First-principles data

rhombohedral Cs₂SnBr₃I₃ (R3m, #160)
functional: DFT (r2SCAN)
volume: 42 Å³/atom

hexagonal ordered Ge₁.₅Si₁.₅N₄ (P-6, #174), (0001) plane strained biaxially by -1%
functional: SevenNet-l3i5 (machine-learned potential)
volume: 11 Å³/atom

tetragonal Si (P4₃2₁2, #96)
functional: RPBE
volume: 19 Å³/atom
measured: Si (Fd-3m): volume = 20.02 Å³/atom (diffraction)

trigonal GaAlNP (P3m1, #156), (0001) plane strained biaxially by +0.8%
functional: DFT (r2SCAN)
volume: 15 Å³/atom